Within PBEsol, Sr3Ag2Sn2P4 in P-3m1 (on the lattice of Sr3Ag2Zn2P4) is found to have a mean nearest-neighbour (NN) spacing of 2.692 angstrom and an average distance from the Sn site to its 4 nearest neighbors of 2.893 angstrom.

Within AM05, Cd2SrBa2 in P-3m1 (cell parameters taken from Ba2SrIn2) is found to have a N(E) within ~0.2 eV of EF of 1.214 states/eV per atom.

CdSiN2 in I-42d ((001) in-plane biaxial strain of +1.2%) was studied in PBEsol, where its energy relative to the unstrained structure equals 2.104 meV atom⁻¹ and its average in-plane stress (tensile positive) equals 2.405 GPa.

CsKNa2Te2 in P-3m1 was studied in PBEsol (remark: without LO-TO splitting), where its highest optical phonon frequency at Γ equals 172 cm^-1.

In the lab, unstrained SiC (cubic, F-43m) shows a smallest direct gap of 6.0 eV (300 K). Within HSE06, SiC (carborundum) in P-6m2 (ε_[11-20] = +0.5%, uniaxial) is found to have a calculated minimum direct energy gap of 2.787 eV.

Experimentally, MoS2 (P63/mmc) has a highest zone-centre phonon of 470 cm⁻¹ (300 K, infrared reflectivity). Within rVV10, MoS2 (molybdenum(IV) sulfide) in P6_3mc (remark: without LO-TO splitting) is found to have a highest optical phonon frequency at Γ of 383 cm^-1.

Within SOGGA, HfSi in Cmcm is found to have a N(E) within ~0.2 eV of EF of 0.258 states/eV per atom and a mean magnitude of the group velocity on the Fermi surface of 5.393 10⁵ m/s.

Within PBEsol+SOC, MoSi2-type AlAu2 ((001) in-plane biaxial strain of -1%) is found to have a lowest zone-center optical phonon frequency (negative if imaginary) of 91.73 cm^-1.

As measured, MgTi2O5 (Cmcm) has a band gap of 3.4 eV (pseudobrookite). MgTi2O5 (magnesium dititanate) in Cmcm was studied in r2SCAN, where its calculated band gap Eg equals 3.2 eV.

Ti2ZrHfS8 in P3m1 was studied in r2SCAN+D3(BJ), where its calculated band gap Eg equals 0.5 eV.

Within LDA, BaSr2O3 in Cmcm is found to have an average volume per atom of 17 Å3/atom.

Within r2SCAN+SOC, Ag2LaSrGe2 in P-3m1 is found to have an average volume per atom of 25 Å3/atom.

SnNbSc in P4/nmm was studied in HISS+SOC, where its average volume per atom equals 21 Å3/atom.

Within r2SCAN, chalcopyrite zinc germanium diarsenide ((001) in-plane biaxial strain of +2.4%) is found to have a lowest zone-center optical phonon frequency (negative if imaginary) of 75.53 cm^-1.

LiSi2P3 in Imm2 was studied in HISS, where its calculated band gap Eg equals 1.0 eV.

AuCuGa2Se4 in I-4 (on the lattice of AuCuIn2Se4) was studied in SCAN+rVV10, where its calculated band gap Eg equals 0.0 eV.